First-principles data

Q: What does r2SCAN give for Sc₂Ni₆B [Fm-3m]?
A: The formation energy is -0.5 eV/atom.

Task: estimate the HSE06 result for Sr₂FePtO₆ [R-3].
Answer: computed band-gap energy 0.1 eV

Task: estimate the r²SCAN+rVV10 result for PrCoGe₂ [Cmcm].
Answer: modulus of rigidity 55 GPa and elastic modulus 140 GPa

Task: estimate the r2SCAN result for Ba₃Rh₇B₂ [R-3m].
Answer: bulk elastic modulus 113 GPa

Q: What does r2SCAN give for La₂Pt₂O₇ [Fd-3m]?
A: The calculated density is 8.85 g/cc, the energy above the convex hull of competing phases is 1 meV/atom and the cohesive energy of the solid is 5.68 eV/atom.

Task: estimate the r2SCAN result for the (201) surface of Hf3Se4 [Cmmm] (remark: perhaps lowered by a distortion).
Answer: E_surf 0.5 J m⁻²

Task: estimate the r2SCAN result for ZnIn₂SnP₄ [I-4].
Answer: modulus of rigidity 39 GPa and elastic modulus 98 GPa

Q: What does r2SCAN give for MnIr₇ [Fm-3m]?
A: The magnetic moment per atom is 0.0 μ_B/atom.

Task: estimate the r2SCAN result for Ta₃Ga₂N [P4₁32].
Answer: calculated density 13.60 g/cc, energy above the convex hull of competing phases 52 meV/atom, cohesive energy of the solid 6.34 eV/atom and D(EF) 0.26 per eV per atom

Task: estimate the r²SCAN+rVV10 result for InGeTe₃ [P-31m].
Answer: magnetic moment per atom 0.0 μ_B/atom

Task: estimate the derived from the RPA on the spins' coupling (on r²SCAN+U's orbitals) result for ZnNi3B4O10 [P1].
Answer: ΔE_RPA = E(FM) − E(lowest antiparallel order) 2 meV per magnetic atom

Task: estimate the HSE06 result for thorite (ThSiO₄).
Answer: volume 13 Å3/atom
Experiment gives it a volume of 13.45 Å³/atom (diffraction).